First-principles data

HSE06 run on ordered Zr₀.₅Ti₀.₅O₂ [P2/c] finished: calculated bandgap energy = 4.75 eV; vs expt.: Zr0.5Ti0.5O2 (alloy, Pbcn): band gap 3.65 eV (diffuse reflectance at room temperature)
HSE06 run on BeCN2 [Cm] finished: calculated bandgap energy = 3.76 eV